DFT results

Task: estimate the HSE06 result for Cu2TlAlS4 in I-4.
Answer: volume 20.5 A^3/atom

Q: What does r2SCAN+rVV10 give for Zn2La2CuAgP4 in Cm?
A: The volume is 19.9 A^3/atom.

Task: estimate the vdW-DF-C09 result for CaF2-type PtAl2.
Answer: volume 17.5 A^3/atom
Experimentally, PtAl2 (Fm-3m) has a volume of 17.20 Å³/atom (diffraction).

Task: estimate the r2SCAN result for NiRhAl2 in P4/mmm, tetragonal.
Answer: volume 12.6 A^3/atom

Task: estimate the vdW-DF-cx result for TiAl2 in P6_3/mmc, hexagonal.
Answer: volume 15.8 A^3/atom
Experimentally, TiAl2 (Cmmm) has a volume of 16.09 Å³/atom (diffraction).

Q: What does HSE06+D3(BJ) give for As2Sb2S3Se3 in R3m, rhombohedral?
A: The volume is 22.3 A^3/atom.

Q: What does LDA give for Sr4Mg4SiGe3 in Pm, monoclinic?
A: The volume is 24.1 A^3/atom.

Q: What does PBEsol give for ZrMo3CN3 in P3m1, trigonal?
A: The volume is 10.4 A^3/atom.

Task: estimate the r2SCAN result for La2Pt2Mg in Immm, orthorhombic.
Answer: volume 23.9 A^3/atom

Q: What does r2SCAN give for cinnabar-phase CdTe?
A: The volume is 31.4 A^3/atom.
As measured, CdTe (F-43m) has a volume of 34.01 Å³/atom (diffraction).

Q: What does r2SCAN give for NaMgAsO4 in I-4 (at 5 GPa)?
A: The volume is 13.8 A^3/atom.

Task: estimate the r2SCAN result for Hf4InGa in C2/m, monoclinic.
Answer: volume 20.7 A^3/atom

Q: What does MS-PBEl give for Ti2NiAl3 in P3m1, trigonal?
A: The volume is 15.6 A^3/atom.

Q: What does PET-OMat-S (machine-learned potential) give for SrIrZn2 in R3m, rhombohedral?
A: The volume is 22.8 A^3/atom.

Q: What does rVV10 give for CdBiSbF8 in Cm, monoclinic?
A: The volume is 15.6 A^3/atom.

Q: What does SOGGA give for WAlSe2S2 in Cmmm, orthorhombic?
A: The volume is 19.9 A^3/atom.

Task: estimate the SevenNet-l3i5 (machine-learned potential) result for BaPtCd3 in I4mm.
Answer: volume 26.8 A^3/atom

Q: What does r2SCAN give for YSi2TaO8 in I-4, tetragonal?
A: The volume is 9.9 A^3/atom.

Q: What does PBEsol give for SrAgNiZn in R3m, rhombohedral?
A: The volume is 21.4 A^3/atom.

Q: What does r2SCAN give for TaNbInC in P-6m2, hexagonal?
A: The volume is 15.7 A^3/atom.

Q: What does r2SCAN-L give for Mo2WAl in Fm-3m?
A: The volume is 15.5 A^3/atom.

Q: What does HSE06 give for ZrIrCuIn in F-43m?
A: The volume is 16.9 A^3/atom.

Q: What does BLYP give for Cu2ZnGeTe4 in I-4, tetragonal?
A: The volume is 30.3 A^3/atom.

Q: What does PBEsol give for AuAs in I4/mmm, tetragonal?
A: The volume is 19.2 A^3/atom.

Q: What does HSEsol give for Al5P2As2Bi in R3m?
A: The volume is 23.1 A^3/atom.

Q: What does MACE-MPA-0 (machine-learned potential) give for FeCoNi in I4mm, tetragonal?
A: The volume is 11.3 A^3/atom.

Q: What does HSE06 give for NaLiBe2Sb2 in P-3m1, trigonal?
A: The volume is 19.9 A^3/atom.

Task: estimate the PBEsol result for NdOs2Al2B in P4/mmm (remark: doubtful).
Answer: volume 16.1 A^3/atom

Q: What does LDA give for N in P-1 (at 2 GPa)?
A: The volume is 13.8 A^3/atom.

Q: What does r2SCAN give for BaCrF6 in R-3m, rhombohedral (+1% (0001) biaxial strain)?
A: The volume is 14.1 A^3/atom.
Experiment gives unstrained BaCrF6 (R-3m) a volume of 13.83 Å³/atom (diffraction).

Q: What does PBEsol give for SnSiO4 in I-4?
A: The volume is 17.9 A^3/atom.

Task: estimate the rev-vdW-DF2 result for Ti2S2SeTe in P3m1, trigonal.
Answer: volume 21.6 A^3/atom